DFT results

DFT-r2SCAN run on A-type O3Sm2 finished: volume = 14.7 Å³/atom; vs measured: O3Sm2 (C2/m): volume 14.97 Å³/atom (diffraction)
r2SCANh run on Ag7Ga8NaO16 [P1] finished: volume = 13.5 Å³/atom
DFT-HSE06 run on MgNb2O6 [P4_2/mnm] finished: volume = 11.3 Å³/atom; vs measured: MgNb2O6 (Pbcn): volume 11.31 Å³/atom (diffraction)
r2SCAN+U run on O4TiV2 [Cmmm] finished: volume = 11.1 Å³/atom
r2SCAN+U run on BaCaO7V2 [P2_1/c] finished: volume = 16.2 Å³/atom
HSE06+D3 run on Cu2GeS2Te2Zn [C2] finished: volume = 21.8 Å³/atom
rev-vdW-DF2 run on telluronevskite (Bi3Se2Te) finished: volume = 31.6 Å³/atom
DFT-HSE06 run on BaO8V3 [P2_1/m] finished: volume = 13.6 Å³/atom
r2SCAN+rVV10 run on Ca4IrO6 [R-3c] finished: volume = 12.6 Å³/atom; vs measured: volume 12.59 Å³/atom (293 K, diffraction)
DFT-r2SCAN run on Hf2N2S [P-3m1] finished: volume = 14.2 Å³/atom
DFT-r2SCAN run on B2Ba3O12Ti3 [P-62m] finished: volume = 12.8 Å³/atom; vs measured: volume 13.03 Å³/atom (diffraction)
DFT-HSE06 run on Ag2CdSiTe4 [Pc] finished: volume = 31.8 Å³/atom
optB86b-vdW run on AsMgTl [R-3m] finished: volume = 26.8 Å³/atom
DFT-r2SCAN run on Hf3Se4 [P6_3/m] finished: volume = 24.3 Å³/atom
DFT-r2SCAN run on GeN4PbZn2 [Pmn2_1] finished: volume = 12.8 Å³/atom
DFT-r2SCAN run on CaPd4As2 [P42/mnm] finished: volume = 17.3 Å³/atom